trigonal Te in P3221, (10-11) surface, 5.3 Å film; revPBE; work function Φ 4.43 eV; vs expt.: Te (A8, P3121): work function = 4.76 eV (photoelectric)
AlGaIn₂O₆ in P6̄m2, neutral point defect V_In, 30-atom cell; GGA-PBEsol; average outward breathing displacement of the defect's nearest neighbours 0.250 angstrom; maximum host-atom displacement 0.267 angstrom
Au2InGa2 in P63/mmc, (0001) surface, 19.3 Å film; r²SCAN; mean nearest-neighbour distance 2.641 angstrom; slab thickness between the outermost nuclei 17.37 angstrom; shortest interatomic distance 2.551 angstrom
As₂MgO₆ in P4₂/mnm, (100) face, 6.7 Å film; HSE06@PBE; electron affinity χ 5.83 eV
InTe in P6₃/mmc, sheet, 3 layers; r²SCAN; computed direct band gap 1.179 eV; vs expt.: InTe (P63/mmc): band gap = 1.8 eV (film, 2 layers, scanning tunnelling spectroscopy)
low cristobalite (O₂Si); DFT-LDA; computed direct band gap 6.987 eV; vs expt.: O2Si (P42/mnm): optical gap = 8.75 eV (single crystal, 290 K, optical absorption threshold)
Cl₁₈Pb₂SiZn₃, sheet; r²SCAN (remark: doubtful: the cell and its end members may not have kept one structure); mixing energy relative to isostructural ZnPbCl₆ and ZnSiCl₆ sheets 0.412 meV atom⁻¹
Ge₂N₄Si in P2₁/m; GGA-PBE; formation energy from the elements -0.38 eV/atom
InKTe₂ in I4/mcm; PET-OMat-S (machine-learned potential); formation energy from the elements -0.72 eV/atom
ZrTiN in Pmn21, (100) surface, 6.4 Å film; GGA-PBEsol; work function Φ 2.59 eV
Li4BaN2 in I41/amd, (110) surface, 5.5 Å film; PET-OMat-S (machine-learned potential); surface energy γ 0.83 J/m²
AlInO₃ in R3c, point defect Si_Al, 1 in 8; GGA-PBE; cell parameter a 5.207 angstrom; cell parameter along the c axis 13.44 angstrom; mean dopant–neighbour distance over the 6 closest atoms 1.849 angstrom; relative change in mean atomic volume -0.192 %